TiCoIrAg (P4222) by PET-OMat-S (machine-learned potential) → lowest zone-center optical phonon frequency (negative if imaginary) -47.02 cm⁻¹
antiferrodistortive strontium titanium trioxide, under an applied pressure of 3 GPa by DFT-r2SCAN → average electron effective mass 0.62 m₀; vs lab value: SrTiO3 (I4/mcm) at ambient pressure: electron mass = 1.5 m_e (single crystal, quantum oscillations)
Au2MnCd (Fm-3m, No. 225) by SevenNet-l3i5 (machine-learned potential) → atomic volume 18.1 Å³/atom
Al5Ni2Co2Ru (R3m, No. 160) by DFT-PBEsol → lattice parameter along the a axis 4.064 Å, lattice parameter c 24.93 Å, volumetric mass density 6.582 g/cc, mean distance to the closest neighbouring atom 2.461 Å
In2GaFe3 (P4/mmm, No. 123) by DFT (LDA) (remark: doubtful: it relaxed to a cell whose proportions differ from the given one's by over 8%) → enthalpy of formation 0.13 eV per atom
Y2AsBi (P4/mmm) by MS1 → enthalpy of formation -1.25 eV per atom
Mg2PbSeTe2 (Cm, No. 8) by r2SCANh → calculated Eg 2.11 eV
CrZrSb (Pnma, No. 62), -0.8% [010] uniaxial strain by PBEsol+U → maximum atom-resolved spin moment 3.853 μ_B
Pd3Rh2 (R-3m, No. 166) by PET-MAD-S 1.6 (machine-learned potential) → atomic volume 14.4 Å³/atom
scheelite-type lead tungsten oxide (I41/a, No. 88) by MACE-MPA-0 (machine-learned potential) → modulus of rigidity (Hill average) 19.00 GPa, Hill-averaged Young's modulus 52.47 GPa, elastic constant C11 101.7 GPa, elastic constant C12 66.78 GPa, elastic constant C13 59.90 GPa, elastic constant C33 88.27 GPa
CeSi (cerium monosilicide) (Pnma, No. 62), -0.8% [010] uniaxial strain by DFT-PBEsol → magnetic moment 0.25 μB per atom; vs lab value: unstrained CeSi (orthorhombic FeB-type, Pnma): saturation moment per atom = 0.875 μB (single crystal)
SnTaS3Se (Pm, No. 6) by rev-vdW-DF2 → calculated Eg 0.00 eV
Cd8SeS3Te4 (Pm, No. 6), under an applied pressure of 3 GPa by DFT-HSE06 → atomic volume 28.9 Å³/atom
GaOs6Mn (P-6m2, No. 187) by DFT-HSE06 → DOS near EF (about ±0.2 eV) 0.769 states/eV per atom
ZnPb4Se3Te2 (R-3m, No. 166) by DFT-HSE06 → enthalpy of formation -0.48 eV per atom
Al2Ca (R-3m, No. 166) by DFT-r2SCAN → volumetric mass density 2.095 g/cc, mean distance to the closest neighbouring atom 2.888 Å, lattice parameter along the a axis 3.594 Å, lattice parameter c 19.98 Å, ⟨dNN⟩ (Al site, 7-fold coordination) 3.057 Å; vs lab value: Al2Ca (Fd-3m): density = 2.405 g/cm³ (X-ray density)